Simulation summary

| compound | symmetry | system | expt. | theory | remark | result |
|---|---|---|---|---|---|---|
| TaNbO5 | P21/m, No. 11 | (010) surface, thickness t = 7.7 Å | - | HSE06@PBE | - | computed band gap Eg 4.39 eV |
| Ta | Im-3m | (110) surface, 18.6 Å film | - | WC | - | near-Fermi-level density of states (DOS, window half-width ≈ 0.2 eV) 1.299 states/eV per atom |
| YScGeSiO7 | P1 | - | - | PBEsol | - | crystal density 4.160 g/cc; mean nearest-neighbour distance 1.769 Å; unit cell dimension a 4.793 Å; cell length b 5.483 Å; lattice parameter c 5.556 Å; mean interatomic distance between scandium and its 6 nearest neighbouring atoms 2.114 Å |
| Au3Zn | Cmce | In substituting for Au (site 3 of 3), 4.17% In | - | PBE | - | near-Fermi-level density of states (DOS, window half-width ≈ 0.4 eV) 0.261 states/eV per atom |
| WZrSi2 | Pmc21 | (010) surface, 5.0 Å film | - | r2SCAN+SOC | - | vacuum work function 4.06 eV |
| ordered Ga0.5Al0.5Sb | P3m1, No. 156 | (11-20) surface, thickness t = 4.4 Å | - | PBEsol | - | computed lowest direct bandgap 1.432 eV |
| ordered Sc0.5Ga0.5N | P3m1, No. 156 | - | - | PBEsol | doubtful: it includes the strain energy of another functional's geometry | heat of formation -1.08 eV atom⁻¹ |
| InAlNSb | R3m, No. 160 | - | - | TPSS | doubtful | near-Fermi-level density of states (DOS, window half-width ≈ 0.4 eV) 0.226 states/eV per atom |
| Ni2Cu3 | C2/m, No. 12 | - | - | EAM (force field) | - | minimum optical phonon frequency ω_min at the Γ point (imaginary modes negative) 132.1 cm-1 |
| chalcopyrite MgSnAs2 | - | (110) surface, thickness t = 4.3 Å | - | PBE | - | ionization potential (IP) 5.41 eV |
| ordered InP0.5As0.5 | P3m1, No. 156 | neutral point defect V_P (site 2 of 2), 32-atom simulation cell | - | PBE | - | average outward displacement of the defect's nearest neighbors -0.131 Å; largest atomic shift in the host crystal 0.381 Å |
| NaTl-type LiZn | - | point defect Cd_Zn, 1 in every 16 substituted | - | PBE | - | unit cell dimension a 6.201 Å; average of the 8 shortest interatomic distances from the doping site 2.762 Å; lattice volume change on a per-atom basis 1.829 % |
| NaLaAg2Zn2 | Cm, No. 8 | - | - | PET-OMAD-S (machine-learned potential) | - | average volume per atom 21.4 Å³ per atom |
| Sc2GaN3 | P-3m1, No. 164 | (10-10) surface, thickness t = 5.5 Å | - | PET-OMAD-S (machine-learned potential) | - | surface energy γ 2.12 J/m2 |
| Hf4Al2CN | P-3m1, No. 164 | neutral point defect C_N, 32-atom simulation cell | - | PBE | - | near-Fermi-level density of states (DOS, window half-width ≈ 0.4 eV) 0.336 states/eV per atom |
| ordered Mg0.2Zn0.8O | C2/m, No. 12 | (100) surface, thickness t = 4.3 Å | Mg0.2Zn0.8O (wurtzite, P63mc): band gap = 3.58 eV (film, 300 K, UV-Vis transmittance and reflectance) | r2SCAN | - | computed band gap Eg 0.21 eV |
| marcasite-type NiSb2 | - | neutral point defect V_Ni, in the nickel-rich limit, using a cell of 24 atoms | - | AM05 | doubtful: it includes the strain energy of another functional's geometry | E_form 1.62 eV |
| rock-salt ZnO | - | - | ZnO (wurtzite, P63mc): band gap = 3.37 eV (bulk) | WC | - | computed band gap Eg 0.86 eV |
| 2H-Si0.5Ge0.5 | - | - | - | LDA | - | average volume per atom 21.1 Å³ per atom |
| BAs | - | thin (110)-oriented layer, thickness ≈ 14 Å, Sb substituted for the outermost As | - | PBE | - | near-Fermi-level density of states (DOS, window half-width ≈ 0.2 eV) 0.053 states/eV per atom |
| ScInAl2N4 | I-4, No. 82 | point defect Pb_In, -1% biaxial strain in the (001) plane, 1/4 doping | - | mBJ | doubtful: the moment doesn't fit the electron count, so bands are partly filled on this k-mesh | computed widest gap in the density of states around EF 1.607 eV; computed ε(lowest unoccupied) − ε(highest occupied) 0.000 eV |
| ordered Ga0.5Al0.5N | P3m1, No. 156 | (11-20) surface, thickness t = 7.9 Å | - | vdW-DF | doubtful: it includes the strain energy of another functional's geometry | surface energy γ 2.13 J/m2 |
| NbP | P-6m2, No. 187 | (11-20) surface, thickness t = 4.9 Å | - | r2SCAN | - | vacuum work function 4.37 eV |
| CdHgZn2S4 | P3m1, No. 156 | neutral point defect Cd_Hg, 32 atoms per supercell, pure elements as reference | - | PBE | - | E_form -0.77 eV |